Calculated properties

formula	space group	system	method	remark	result	expt.
Zn4SbTe2I	I-42m	(101) surface	r2SCAN	-	E<sub>surf</sub> 0.3 J/m²	-
RbRuOF5	P1	-	optB86b-vdW	-	mass per unit volume 3.98 g/cm³; formation energy ΔE<sub>cp</sub> relative to the most competing phases 60 meV atom⁻¹	-
BaCaMgWN4	I-4	-	Boltzmann equation in r²SCAN	-	off-diagonal share of the lattice thermal conductivity at 300 K from r2SCAN Boltzmann transport 4.36 %; lattice thermal conductivity anisotropy ratio κ<sub>max</sub>/κ<sub>min</sub> at 300 K (BTE, r2SCAN) 1.63; smallest principal value of the lattice thermal conductivity tensor at 300 K from the Boltzmann transport equation with r²SCAN 3.21 W/(m K); mean phonon Γ/ω (r2SCAN, 300 K) 2.3 %; mean κ<sub>lat</sub> at T = 300 K obtained by solving the phonon Boltzmann equation with r2SCAN force constants 4.55 W/(m K)	-
Ag2ZnSnTeS3	Cm	-	r²SCAN+rVV10	-	mass per unit volume 5.30 g/cm³; formation energy ΔE<sub>cp</sub> relative to the most competing phases 78 meV atom⁻¹; E<sub>coh</sub> per atom 3.27 eV/atom	-
Cs<sub>4</sub>CaMg<sub>2</sub>Br<sub>4</sub>Cl<sub>6</sub>	Cmce	-	r2SCAN	-	theoretical energy gap 5.0 eV	-
Mg<sub>2</sub>InH	P4/nmm	-	r2SCAN	-	V/N 17 Å³/atom	-
Sn<sub>3</sub>SbO<sub>8</sub>	Immm	-	r2SCAN	-	K<sub>0</sub> 195 GPa	-
CuSe	P4/nmm	-	r2SCAN	-	formation energy -0.1 eV/atom	CuSe (P63/mmc): formation enthalpy -39.6 kJ/mol (at 298 K, by calorimetry)
VO(AsO<sub>4</sub>)	P4/n	-	r²SCAN+rVV10	-	net magnetization 0.0 μB per atom	-
Sr<sub>3</sub>PbO	P6<sub>3</sub>/mmc	(20-21) face	r2SCAN	-	E<sub>surf</sub> 0.8 J/m²	-
chalcopyrite CuAlS<sub>2</sub>	-	-	r2SCAN	-	mass per unit volume 3.49 g/cm³; formation energy ΔE<sub>cp</sub> relative to the most competing phases -63 meV atom⁻¹	density 3.45 g/cm³
Na2SnNb3O9	P3c1	-	r2SCAN	-	formation energy -2.5 eV/atom	-
AgCd<sub>2</sub>InS<sub>4</sub>	Cm	-	derived from AMSET without the carriers' screening of phonons (r²SCAN's bands fitted to HSE06's, with spin-orbit coupling), and from the phonons' Boltzmann equation (r²SCAN+rVV10)	-	maximum figure of merit zT under electron doping at 300 K based on the computed lattice thermal conductivity 0.06	-
CuAu<sub>2</sub>TaTe<sub>4</sub>	P-42m	temperature: 600, phases: crystal	r2SCAN	-	V<sub>cryst</sub> (AIMD, 600 K) 30.25 Å³/atom	-
SnGeSb2Te2	P3m1	-	r²SCAN+rVV10	-	net magnetization 0.0 μB per atom	-
MgNi3O7	P63	-	r2SCAN	-	formation energy -1.3 eV/atom	-
ThMo<sub>6</sub>Se<sub>8</sub>	R-3	(01-12) face	r²SCAN+rVV10	-	E<sub>surf</sub> 0.9 J/m²	-
AgBr	P4/nmm	-	r²SCAN+rVV10	-	mass per unit volume 6.53 g/cm³; formation energy ΔE<sub>cp</sub> relative to the most competing phases 49 meV atom⁻¹; E<sub>coh</sub> per atom 2.71 eV/atom	AgBr (Fm-3m): cohesive energy 477 kJ/mol (heats of formation); AgBr (face centered cubic, Fm-3m): density 6.47 g/cm³
ZnSi<sub>3</sub>P<sub>2</sub>	I-4m2	temperature: 300, grain: 20	Boltzmann equation in r²SCAN	-	mean κ<sub>lat</sub> at T = 300 K obtained by solving the phonon Boltzmann equation with r2SCAN force constants 39.80 W/(m K); smallest principal value of the lattice thermal conductivity tensor at 300 K from the Boltzmann transport equation with r²SCAN 28.25 W/(m K); lattice thermal conductivity anisotropy ratio κ<sub>max</sub>/κ<sub>min</sub> at 300 K (BTE, r2SCAN) 1.61; average relative linewidth ⟨Γ/ω⟩ at 300 K from the r2SCAN phonon Boltzmann equation 0.55 %; off-diagonal share of the lattice thermal conductivity at 300 K from r2SCAN Boltzmann transport 0.20 %; average lattice thermal conductivity at 300 K for a grain size of 20 nm (r2SCAN) 6.22 W/(m K)	-
W<sub>2</sub>AlSi<sub>3</sub>	P4mm	-	r2SCAN	-	mass per unit volume 9.59 g/cm³; formation energy ΔE<sub>cp</sub> relative to the most competing phases 11 meV atom⁻¹; E<sub>coh</sub> per atom 5.86 eV/atom; electronic DOS g(E<sub>F</sub>) 0.32 per eV per atom	-
YScO<sub>2</sub>(O<sub>2</sub>)	Cm	-	an optimally tuned hybrid (PBE-based)	-	tuned short-range exact-exchange admixture 32.5 %; spatial spread of the Wannier orbital on which the hybrid functional is tuned 2.12 Å²	-
Cd<sub>6</sub>InSb<sub>4</sub>I<sub>3</sub>	I-4m2	(001) face	r²SCAN+rVV10	may be polar	E<sub>surf</sub> 0.6 J/m²	-
Pd<sub>5</sub>Cd<sub>2</sub>In<sub>2</sub>	I4/mmm	(109) face	r2SCAN	-	vacuum work function 4.5 eV	-
LiPdH3	Pm-3m	-	r2SCAN	-	K<sub>0</sub> 93 GPa	-